compound, symmetry, system, functional, volume per atom [Å^3/atom], observed
rock-salt strontium monotelluride, -, -, PBEsol, 36, -
Nb (columbium), -, at a pressure of 4 GPa, GFN1-xTB (tight binding), 18, Nb (Im-3m) at ambient pressure: volume = 18.07 Å³/atom (diffraction)
beta-trilithium antimonide, -, "ε_[110] = +0.8%, uniaxial", PBEsol, 17, unstrained Li3Sb (Fm-3m): volume = 17.75 Å³/atom (diffraction)
CdCo2Ge, Fm-3m, -, SCAN, 13, -
AgAl3, P-6m2, -, LDA, 16, -
AlN (aluminium nitride), -, at a pressure of 4 GPa, MEAM (force field), 10, AlN (P63mc) at ambient pressure: volume = 10.43 Å³/atom (diffraction)
PbF2 (plumbous fluoride), Fm-3m, -, LDA, 16, volume = 17.46 Å³/atom (diffraction)
antiperovskite Sr3NSb, -, under biaxial strain of +0.8% in the (111) plane, PBEsol, 27, -
cristobalite-type BPO4, I-4, -1.5% biaxial strain in the (100) plane, PET-OMAD-S+D3(BJ) (machine-learned potential), 10, unstrained BPO4 (I-4): volume = 10.38 Å³/atom (diffraction)
hexagonal lanthanum oxysulphide, -, -, MACE-MPA-0 (machine-learned potential), 20, volume = 19.70 Å³/atom (diffraction)
rock-salt columbium carbide, -, -, r²SCAN, 11, volume = 11.16 Å³/atom (diffraction)
KMgSb, P4/nmm, -, LDA, 30, volume = 31.65 Å³/atom (diffraction)